First-principles data

We ran DFT (PBE) on CuPt-ordered InGaAs2 (+1.6% equibiaxial strain in (0001)) and found that its cell length a is 4.291 Å, its c-axis lattice parameter is 20.58 Å, its ρ_calc is 5.078 g/cm3, its mean distance to the closest neighbouring atom is 2.554 Å, its minimum first-shell coordination distance d_min of As is 2.488 Å and its longest As–neighbour distance in the first coordination sphere is 2.679 Å.
When the samarium gadolinium lutetium sulfide SmGdLu2S6 (P21/m) is calculated with PBE+U, the cell length a is 10.98 Å, the b-axis lattice constant is 3.933 Å, the c-axis lattice parameter is 11.25 Å and the ∠(a, c) of the conventional cell is 108.6 degrees.
When an atomically thin sheet of indium monosulfide is calculated with DFT (PBEsol), the cell length a is 3.832 Å, the mean distance to the closest neighbouring atom is 2.514 Å, the thickness excluding van der Waals radii is 5.155 Å, the minimum first-shell coordination distance d_min of In is 2.514 Å and the longest In–neighbour distance in the first coordination sphere is 2.770 Å.
When the tungsten molybdenum selenide WMo3Se8 (Pmm2) (uniaxially strained by +1.5% along [100]) is calculated with rev-vdW-DF2, the cell length a is 3.352 Å, the b-axis lattice constant is 13.00 Å, the c-axis lattice parameter is 5.702 Å, the ρ_calc is 7.373 g/cm3, the mean distance to the closest neighbouring atom is 2.537 Å and the minimum first-shell coordination distance d_min of Mo is 2.536 Å.
When Ga5As3Sb2 (R3m) (-0.5% equibiaxial strain in (0001)) is calculated with DFT (PBE), the cell length a is 4.183 Å, the c-axis lattice parameter is 51.58 Å, the ρ_calc is 5.207 g/cm3, the mean distance to the closest neighbouring atom is 2.524 Å, the minimum first-shell coordination distance d_min of As is 2.484 Å and the longest As–neighbour distance in the first coordination sphere is 2.540 Å.
Experiment gives Ti3AlC (perovskite, Pm-3m) at ambient pressure a = 4.156 Å. When the titanium aluminum carbide Ti3AlC (Pm-3m) (at p = 2 GPa) is calculated with DFT (PBEsol), the cell length a is 4.125 Å, the ρ_calc is 4.321 g/cm3, the mean distance to the closest neighbouring atom is 2.233 Å, the minimum first-shell coordination distance d_min of C is 2.062 Å, the longest C–neighbour distance in the first coordination sphere is 2.062 Å and the change in cell volume is -1.192 %.
We ran DFT (PBE) on AlInMnNi intermetallic (P4/mmm) (+3% equibiaxial strain in (001)) and found that its cell length a is 3.014 Å, its c-axis lattice parameter is 13.18 Å, its ρ_calc is 7.088 g/cm3, its mean distance to the closest neighbouring atom is 2.638 Å, its minimum first-shell coordination distance d_min of Mn is 2.645 Å and its longest Mn–neighbour distance in the first coordination sphere is 3.014 Å.
We ran DFT (r2SCAN) on the tungsten molybdenum oxide WMoO6 (P4/nmm) (at p = 5 GPa) and found that its cell length a is 5.263 Å, its c-axis lattice parameter is 7.869 Å, its ρ_calc is 5.727 g/cm3, its mean distance to the closest neighbouring atom is 1.805 Å, its minimum first-shell coordination distance d_min of Mo is 1.721 Å and its longest Mo–neighbour distance in the first coordination sphere is 1.878 Å.
When the strontium hafnium titanium oxide Sr3HfTi2O9 (Cmmm) is calculated with DFT (PBEsol), the cell length a is 5.596 Å, the b-axis lattice constant is 16.79 Å, the c-axis lattice parameter is 3.984 Å, the ρ_calc is 6.042 g/cm3, the mean distance to the closest neighbouring atom is 2.103 Å and the minimum first-shell coordination distance d_min of O is 1.926 Å.
In the lab, unstrained Nb4N3 (tetragonal ordered, I4/mmm) shows a = 4.382, c = 8.632 Å. In the lab, unstrained NbN0.75 (alloy, γ, I4/mmm) shows a density of 8.32 g/cm³ (pycnometric). We ran DFT (PBEsol) on gamma-Nb4N3 (I4/mmm) (+3% biaxial strain in the (001) plane) and found that its cell length a is 4.490 Å, its c-axis lattice parameter is 8.469 Å, its ρ_calc is 8.044 g/cm3, its mean distance to the closest neighbouring atom is 2.133 Å, its minimum first-shell coordination distance d_min of Nb is 2.117 Å and its longest Nb–neighbour distance in the first coordination sphere is 2.246 Å.
Experimentally, MgTiO3 (hexagonal, R-3) has a density of 3.91 g/cm³. When magnesium titanate (C2/m) is calculated with DFT (r2SCAN), the cell length a is 11.17 Å, the b-axis lattice constant is 2.948 Å, the c-axis lattice parameter is 6.553 Å, the ρ_calc is 3.824 g/cm3, the mean distance to the closest neighbouring atom is 1.897 Å and the ∠(a, c) of the conventional cell is 104.7 degrees.
As measured, unstrained SiO2 (α-quartz, P3121) has a = 4.9, c = 5.397 Å (single crystal). As measured, unstrained SiO2 (β-quartz (low-temperature, trigonal), P3121) has a density of 2.65 g/cm³ (298 K). We ran DFT (PBEsol) on alpha-quartz SiO2 (P3121) (+2.4% biaxial strain in the (0001) plane) and found that its cell length a is 5.078 Å, its c-axis lattice parameter is 5.435 Å, its ρ_calc is 2.466 g/cm3, its mean distance to the closest neighbouring atom is 1.622 Å, its minimum first-shell coordination distance d_min of O is 1.622 Å and its longest O–neighbour distance in the first coordination sphere is 1.624 Å.
In the lab, In4Se3 (Pnnm) shows a = 12.308 Å (single crystal, single-crystal X-ray diffraction, on the paper's own axes). When In4Se3 (Pnnm) (+1.2% biaxial strain in the (001) plane) is calculated with DFT (PBEsol), the cell length a is 12.43 Å, the b-axis lattice constant is 15.04 Å, the c-axis lattice parameter is 4.107 Å, the ρ_calc is 6.024 g/cm3, the mean distance to the closest neighbouring atom is 2.724 Å and the minimum first-shell coordination distance d_min of Se is 2.650 Å.
We ran DFT (LDA) on HfSiC2 (Cm) and found that its cell length a is 26.85 Å, its b-axis lattice constant is 3.201 Å, its c-axis lattice parameter is 5.546 Å, its ρ_calc is 8.197 g/cm3, its mean distance to the closest neighbouring atom is 1.969 Å and its ∠(a, c) of the conventional cell is 101.5 degrees.
We ran DFT (PBE) on Nb5FeRh10C4 (P4/m) and found that its cell length a is 9.757 Å and its c-axis lattice parameter is 2.822 Å.
We ran DFT (PBE) on the yttrium gold oxide YAuO2 (P63/mmc) (+3% equibiaxial strain in (0001)) and found that its cell length a is 3.689 Å, its c-axis lattice parameter is 11.88 Å, its ρ_calc is 7.539 g/cm3, its mean distance to the closest neighbouring atom is 2.104 Å, its minimum first-shell coordination distance d_min of O is 2.030 Å and its longest O–neighbour distance in the first coordination sphere is 2.328 Å.